Computed values

Cd3Fe(SO4)4 (Pm) / PBEsol / mean atomic volume 12.0 Å³/atom
SnO (Pca21) / PBE / mean atomic volume 21.8 Å³/atom; vs experimental value: SnO (P4/nmm): volume = 18.13 Å³/atom (296 K, diffraction)
InRhLi (#194) / r2SCAN / mean atomic volume 15.0 Å³/atom
TaAgF9 (#1) / r2SCAN / mean atomic volume 14.4 Å³/atom